DFT results

| Formula | Space group | Functional | Cell volume per atom [Å³/atom] | experimental value |
|---|---|---|---|---|
| NbSCl | R3m | r²SCAN | 21.1 | - |
| LuF3 | Cmcm | r²SCANh | 11.3 | - |
| Nd4As3H3 | I-43d | r²SCAN+rVV10 | 18.7 | - |
| orthorhombic Na4(O2)(OH)2 | No. 64 | r²SCAN+rVV10 | 12.6 | - |
| tetragonal SmAuBi2 | No. 129 | r²SCAN+rVV10 | 26.3 | - |
| rhombohedral MgSi(OH)6 | No. 146 | r²SCAN+rVV10 | 6.9 | - |
| tetragonal bismuth | No. 142 | r²SCAN+rVV10 | 31.6 | Bi (R-3m): volume 35.39 Å³/atom (diffraction) |
| Cs2PtF6 | P-3m1 | r²SCAN+rVV10 | 17.9 | - |